When gamma-CuTi-type TiAg is calculated with DFT-PBEsol, the a-axis lattice constant is 2.876 Å, the c is 8.033 Å, the D_calc is 7.782 g/cm³ and the nearest-neighbor distance averaged over all atoms is 2.822 Å. Measurements on TiAg (P4/nmm) find a = 4.11 Å (tP4).

When AlBN₂ (#115) is calculated with DFT-PBEsol, the a-axis lattice constant is 2.796 Å, the c is 4.128 Å, the D_calc is 3.386 g/cm³, the nearest-neighbor distance averaged over all atoms is 1.693 Å, the minimum first-shell coordination distance d_min of Al is 1.843 Å and the longest Al–neighbour distance in the first coordination sphere is 1.843 Å.

When B1 ScSb is calculated with DFT-PBEsol, the a-axis lattice constant is 5.804 Å, the D_calc is 5.665 g/cm³, the nearest-neighbor distance averaged over all atoms is 2.902 Å, the minimum first-shell coordination distance d_min of Sc is 2.902 Å and the longest Sc–neighbour distance in the first coordination sphere is 2.902 Å. As measured, ScSb (Fm-3m) has a = 5.859 Å (diffraction).

When β-cristobalite SiO₂ (#122) (-3% isotropic strain within the (110) plane) is calculated with DFT-r2SCAN, the a-axis lattice constant is 4.900 Å, the c is 7.105 Å, the D_calc is 2.341 g/cm³, the nearest-neighbor distance averaged over all atoms is 1.611 Å, the minimum first-shell coordination distance d_min of O is 1.611 Å and the longest O–neighbour distance in the first coordination sphere is 1.612 Å. When unstrained SiO2 (hexagonal) is measured, the density is 2650 kg/m³ (298 K). When unstrained SiO2 (β-cristobalite, I-42d) is measured, a = 5.07, c = 7.17 Å.

When ordered Cd₀.₅Zn₀.₅O (#115) is calculated with DFT-PBEsol, the a-axis lattice constant is 3.366 Å, the c is 4.906 Å, the D_calc is 6.268 g/cm³ and the nearest-neighbor distance averaged over all atoms is 2.036 Å.

When KO₃Br (#160) is calculated with DFT-r2SCAN, the a-axis lattice constant is 5.957 Å, the D_calc is 3.304 g/cm³, the nearest-neighbor distance averaged over all atoms is 1.915 Å, the minimum first-shell coordination distance d_min of K is 2.882 Å and the longest K–neighbour distance in the first coordination sphere is 3.041 Å. When KO3Br (R3m) is measured, a = 6.02, c = 8.16 Å (G0_7 type) and the density is 3.27 g/cm³ (hexagonal, 298 K).

We ran DFT-PBEsol on ω-Ti and found that its a-axis lattice constant is 4.515 Å, its c is 2.799 Å, its D_calc is 4.825 g/cm³, its nearest-neighbor distance averaged over all atoms is 2.671 Å, its minimum first-shell coordination distance d_min of Ti is 2.607 Å and its longest Ti–neighbour distance in the first coordination sphere is 2.959 Å. In the lab, it shows a = 4.627, c = 2.83 Å (polycrystal, X-ray diffraction). In the lab, Ti (P63/mmc) shows a density of 4.5 g/cm³ (wire).

When zinc-blende BP (F-43m) is calculated with DFT-PBEsol, the a-axis lattice constant is 4.521 Å, the D_calc is 3.002 g/cm³, the nearest-neighbor distance averaged over all atoms is 1.958 Å and the mean bond length at the B site for 4-fold coordination is 1.958 Å. As measured, it has a = 4.54 Å (zincblende, 298 K) and a density of 2.94 g/cm³ (zincblende).